Within PBE, MgZnSSe [P3m1] is found to have a calculated bandgap energy of 1.90 eV.
the MnAu2(110) surface [I4/mmm] (4.7 Å thick film) was studied in PBEsol, where its calculated bandgap energy equals 0.00 eV.
Within r²SCAN+rVV10, the Fe3Co2Ni(11-20) surface [P-3m1] (6.0 Å thick film) is found to have a calculated bandgap energy of 0.00 eV.
Within r2SCAN, Y3AlIn2N6 [P3m1] is found to have a calculated bandgap energy of 1.45 eV.
the TiMo3CN(010) surface [Imm2] (6.4 Å thick film) was studied in PBEsol, where its calculated bandgap energy equals 0.00 eV.
Within LDA, an isolated sheet of bulk Janus 3R-MoSSe (3-layer stack) is found to have a calculated bandgap energy of 0.28 eV. In experiments on MoSSe (P3m1), the optical gap is 1.68 eV (film, 1 layer, photoluminescence).
the InScAl2O6(010) surface [P21/c] (7.7 Å thick film) was studied in PBE0, where its calculated bandgap energy equals 3.82 eV.
An isolated sheet of alpha-molybdenum(III) chloride (2-layer stack) was studied in rev-vdW-DF2, where its calculated bandgap energy equals 0.39 eV.
scrutinyite (plumbic oxide) was studied in HSE06 (remark: doubtful: the step to a band edge, which was taken from another method's bands, may not hold here), where its calculated bandgap energy equals 0.00 eV. When PbO2 (β, P42/mnm) is measured, the optical gap is 1.7 eV.
the Th2Cu(101) surface [I4/mcm] (8.9 Å thick film) was studied in r²SCAN+D3(BJ), where its calculated bandgap energy equals 0.00 eV. When bulk Th2Cu (I4/mcm) is measured, the band gap is 0 eV (a metal, no gap).
Bh-ordered CoPt was studied in revPBE, where its calculated bandgap energy equals 0.00 eV. Measurements on CoPt (phase not stated) find a band gap of 0 eV (metallic, no gap).
The (100) surface of Al5As2Sb3 [I-4m2] (8.5 Å film) was studied in HSE06, where its calculated bandgap energy equals 1.35 eV.
Within LDA, the (110) surface of IrCuAl2 [P4/mmm] (12.6 Å film) is found to have a calculated bandgap energy of 0.00 eV.
Within PBEsol, the (110) surface of thortveitite-type Cd2As2O7 [C2/m] (5.5 Å film) is found to have a calculated bandgap energy of 2.07 eV.
antifluorite disodium selenide was studied in PBEsol, where its calculated bandgap energy equals 2.01 eV.
Within rSCAN, the fcc gold(111) surface (9.3 Å thick film) is found to have a calculated bandgap energy of 0.00 eV. In the lab, bulk Au (Fm-3m) shows a band gap of 0 eV (a metal, no gap).
Within PBE+D3(BJ), the (001) surface of copper diphosphide (CuP2) [P21/c] (3.5 Å thick film) is found to have a calculated bandgap energy of 0.00 eV. Measurements on bulk CuP2 (P21/c) find a band gap of 1.55 eV (optical absorption edge at room temperature).
Within PBE, the IrAl3(111) surface [Pm-3m] (13.3 Å thick film) is found to have a calculated bandgap energy of 0.00 eV.
ZnCdSiGeO6 [R3] was studied in PBE, where its calculated bandgap energy equals 2.12 eV.
wurtz-stannite Cu2MnSiS4 was studied in r2SCAN, where its calculated bandgap energy equals 1.24 eV.
Within vdW-DF-cx, a slab model of the (0001) surface of elemental ruthenium (Ru) (thickness ~8 Å, Co replacing the outermost Ru atoms) is found to have a calculated bandgap energy of 0.00 eV.
AgAl3 [P-6m2] was studied in PBE, where its calculated bandgap energy equals 0.00 eV.
An isolated sheet of ZnGeBr6 [R3] (2-layer stack) was studied in HSE06@PBE, where its calculated bandgap energy equals 2.42 eV.
Bi2Sb2SeTe5 [C2/m] was studied in r²SCAN+rVV10 (remark: doubtful: so small a gap may close between the k-points), where its calculated bandgap energy equals 0.03 eV.
Within PBE, the (0001) surface of SnGe [R-3m] (7.2 Å film, hydrogen-capped) (remark: doubtful: the gap is so narrow that the bands may be crossed or inverted) is found to have a calculated bandgap energy of 0.02 eV.
Within HSE06@PBE, the InGaAlAs3(010) surface [Cm] (6.2 Å thick film) is found to have a calculated bandgap energy of 0.91 eV.
Within LDA, IrGe [Pnma] is found to have a calculated bandgap energy of 0.00 eV. In experiments on IrGe (Pnma), the band gap is 0 eV (a metal, no gap).
ordered AlP0.125As0.875 [Cm] was studied in HSE06@PBE, where its calculated bandgap energy equals 2.13 eV.
Within PBE0@PBE, the InAlO3(10-10) surface [P63/mmc] (5.6 Å thick film) is found to have a calculated bandgap energy of 3.88 eV.
Within r²SCAN0, the zincblende aluminum monophosphide(110) surface (3.9 Å thick film) is found to have a calculated bandgap energy of 3.93 eV. When bulk AlP (zincblende, F-43m) is measured, the band gap is 2.52 eV (300 K, indirect).
The (010) surface of aluminum orthoniobate (AlNbO4) [Cmmm] (9.7 Å thick film) was studied in HSE06@PBE, where its calculated bandgap energy equals 3.49 eV.
Within HSE06@PBE, Cd2ZnCl6 [C2/m] is found to have a calculated bandgap energy of 4.92 eV.